DFT results

| crystal | symmetry | system | functional | remark | result | measured |
|---|---|---|---|---|---|---|
| NiPdK₂H₆ | P3̄m1, no. 164 | - | hybrid DFT (HSE06) | - | electronic DOS in a window of about ±0.4 eV centered on the Fermi energy 0.050 states/eV per atom | - |
| PdF₄ | I4₁md, no. 109 | substitutional iridium impurity at the palladium site (IrPd), 1 in 8 | r²SCAN+D3(BJ)-ATM | - | substitutional energy -1.3 eV | - |
| Y₂SSe₂ | Immm, no. 71 | - | PET-OMat-S (machine-learned potential) | - | bulk elastic modulus 44 GPa | - |
| ZnAu₂Mn | Fm3̄m, no. 225 | - | DFT (r2SCAN) | - | electronic DOS in a window of about ±0.2 eV centered on the Fermi energy 0.340 states/eV per atom; average Fermi velocity 10.49 10⁵ m/s; spin polarisation in the vicinity of the Fermi level -23.03 %; highest spin magnetic moment among all atomic sites 4.252 Bohr magnetons | - |
| Sr2MgZn | R3m | - | r²SCAN+SOC | - | electronic DOS in a window of about ±0.2 eV centered on the Fermi energy 0.962 states/eV per atom; average Fermi velocity 4.410 10⁵ m/s | - |
| Hf3ZrN2 | P-3m1 | O substituting for N (next to 6 Hf), 1 in 12 | DFT-PBEsol | - | electronic DOS in a window of about ±0.4 eV centered on the Fermi energy 0.659 states/eV per atom | - |
| Al₂SiGeO₆ | P31m, no. 157 | - | HSE12 | - | calculated band gap 6.6 eV | - |
| Bi₃Pd₁₂Zr | P4/mmm, no. 123 | neutral krypton at an interstitial site (Krᵢ), 32-atom cell | hybrid DFT (HSE06) | doubtful: the average over energy may be far from the value at the Fermi level itself, and can even change the other way | electronic DOS in a window of about ±0.4 eV centered on the Fermi energy 0.344 states/eV per atom | - |
| CuNiTe (110) surface | F4̄3m, no. 216 | 6.1 Å film | DFT (LDA) | doubtful: it includes the strain energy of another functional's geometry | surface energy per unit area 1.0 J/m2 | - |
| beta-CaB₂H₈ | P4₂/m, no. 84 | neutral lithium at an interstitial site (Liᵢ), 44-atom cell, from the pure elements | DFT-PBEsol | - | formation energy E_f 0.8 eV | - |
| Bi₂Au₃Mg₈ (010) surface | Cmmm, no. 65 | 14.6 Å film | HSE12s | - | electronic DOS in a window of about ±0.2 eV centered on the Fermi energy 0.319 states/eV per atom | - |
| TaSi₂C₃ | Cm, no. 8 | neutral silicon vacancy (VSi) (site 2 of 4), 36-atom cell, from the pure elements | DFT-PBEsol | - | formation energy E_f 3.3 eV | - |
| Bi₃Zr₄ | I4̄3d, no. 220 | substitutional cadmium impurity at the bismuth site (CdBi), 1 in 12 | hybrid DFT (HSE06) | - | electronic DOS in a window of about ±0.4 eV centered on the Fermi energy 0.545 states/eV per atom | - |
| ordered Hf₀.₈Ti₀.₂C | I4/m, no. 87 | - | DFT-PBEsol | - | elastic stiffness coefficient c33 533.9 GPa; elastic stiffness coefficient c44 172.4 GPa; νH 0.198; longitudinal sound velocity vl (polycrystalline) 6.578 km s⁻¹; S-wave velocity of the polycrystalline material 4.037 km s⁻¹; ΘD (elastic) 582.7 K | - |
| AuYMg₂ | F4̄3m, no. 216 | neutral yttrium-on-magnesium antisite defect (YMg) (next to 4 Mg and 4 Y), 32-atom cell | DFT-PBEsol | - | electronic DOS in a window of about ±0.4 eV centered on the Fermi energy 0.436 states/eV per atom | - |
| Ru | R3̄m, no. 166 | - | rev-vdW-DF2 | - | average volume per atom 14 Å³ per atom | Ru (P63/mmc): volume = 13.57 Å³/atom (diffraction) |